DFT results

orthorhombic CaAuLi (Imm2), at 6 GPa by r²SCAN -> V/N 20 Å³ per atom
tetragonal GaNbO₄ (I4̄), on the lattice of GaVO4 by HSE06+BSE -> binding energy Eb of the lowest-energy direct exciton 2.249 eV, lowest bright exciton energy 4.642 eV, BSE refractive index at 589 nm 1.748
NiSi2 (Fm-3m), +0.75% biaxial strain in the (110) plane by TPSS -> V/N 13 Å³ per atom; vs measured: unstrained NiSi2 (Fm-3m): volume = 13.17 Å³/atom (diffraction)
orthorhombic IrSi by MS-B86bl (remark: doubtful: it includes the strain energy of another functional's geometry) -> formation enthalpy -0.6 eV atom⁻¹; vs measured: formation enthalpy = -129 kJ/mol
orthorhombic Pt₃HgO₆ (Cmmm) by r²SCAN -> average electron effective mass 6.47 m_e
Ta2O5 (Pmmn), -1.5% uniaxial strain along [010] by GW (G0W0 from r2SCAN) -> calculated bandgap 4.0 eV; vs measured: unstrained Ta2O5 (Amm2): band gap = 4.0 eV (powder, diffuse reflectance)
monoclinic PdTeO₄ (C2/c) by r²SCAN -> formation enthalpy -0.7 eV atom⁻¹
zinc-blende SiGe (F-43m), +1.5% uniaxial strain along [110] by WC -> calculated bandgap 0.3 eV; vs measured: Si0.5Ge0.5 (alloy, amorphous): optical gap = 1.45 eV (film, hydrogenated a-Si,Ge:H, about 50 at.% Ge, glow discharge, Tauc plot)
trigonal MgPb₂SSe₂ (P3̄m1) by PET-OMAD-S (machine-learned potential) -> bulk modulus B 54 GPa
cubic PtCoZnGa (F4̄3m) by HSE03 (remark: not the ground state) -> calculated bandgap 0.0 eV
ferruccite (NaBF4) (Cmcm) by DD-RSH-CAM -> calculated bandgap 16.1 eV
tetragonal Sc₂Ag₃ (I4/mmm) by r²SCAN (remark: without LO-TO splitting) -> highest optical phonon frequency at Γ 225 cm⁻¹
rhombohedral Ag₆As₂O₆SeS (R3) by rMS-RPBEl -> formation enthalpy -0.2 eV atom⁻¹
tetragonal ordered Mg₀.₅Zn₀.₅O (P4/mmm) by r²SCAN -> V/N 10 Å³ per atom
rhombohedral RbK₂LaBr₆ (R3), -1% biaxial strain in the (0001) plane by WC -> elastic strain energy 0.536 meV per atom, direction-averaged in-plane stress σip (positive for tension) -0.212 GPa
K2NiF4-type Rb₂MnF₄ by GGA-PBEsol (remark: not the ground state) -> net spin moment 0.7 μB per atom
orthorhombic Nb₂InB₂ (Cmmm) by AM05 -> formation enthalpy -0.4 eV atom⁻¹
tetragonal C₂HgN₂ (I4̄2d), at 0.5 GPa by HSEsol -> calculated minimum direct band gap 6.185 eV
tetragonal Ta₂VCu (P4₂/mmc) by WC -> calculated bandgap 0.0 eV
BaPdRhGe2 (I-4m2) by r²SCAN -> ρph(300 K) in the ab plane 40.39 μΩ·cm, phonon-limited resistivity along the c axis at 300 K 94.14 μΩ·cm, EPC constant λ 0.535, electron mean free path λ (300 K) 3.825 nm
rhombohedral Sr₃Ca₃GeS₈ (R3̄m) by GGA-PBEsol -> average electron effective mass 0.33 m_e
rhombohedral LaAuCu₂ (R3m) by HSE06 -> V/N 21 Å³ per atom
W5Ru3 (Pm) by MACE-MPA-0 (machine-learned potential) -> bulk modulus B 269 GPa
rhombohedral AlB₄N₅ (R3m) by r²SCAN -> minimum optical phonon frequency ω_min at the Γ point (imaginary modes negative) 183.8 cm⁻¹, average lattice thermal conductivity at 300 K 193.6 W/m-K, phonon thermal conductivity κph in the plane normal to c at 300 K 250.9 W/m-K, directionally averaged lattice thermal conductivity at 300 K without isotope scattering 236.0 W/m-K
hexagonal Zr₃NbC₂N₂ (P6̄m2) by GGA-PBEsol -> room-temperature resistivity 37 μΩ·cm
tetragonal Zr₂Ge (I4/mcm) by LDA (VWN) -> mean density of states in a window of roughly ±0.2 eV centred on EF 0.510 states/eV per atom
ThCr2Si2-type SrCo₂Si₂ by r2SCAN-L -> mean density of states in a window of roughly ±0.2 eV centred on EF 0.393 states/eV per atom
monoclinic CaNi₃ZnAl (P2/m) by BLYP -> V/N 16 Å³ per atom
tetragonal Ti₄Mo₄C₃N (I4mm) by HSE06 -> calculated bandgap 0.0 eV
TiAl (P4/mmm), on the lattice of MnAl by LDA -> minimum optical phonon frequency ω_min at the Γ point (imaginary modes negative) 450.6 cm⁻¹
trigonal CaLaCu₂As₂ (P3̄m1) by HSE06 -> minimum optical phonon frequency ω_min at the Γ point (imaginary modes negative) 90.05 cm⁻¹
orthorhombic Ga₂Al₂As₃Sb (Fmm2) by MS2 (remark: doubtful: it includes the strain energy of another functional's geometry) -> formation enthalpy -0.4 eV atom⁻¹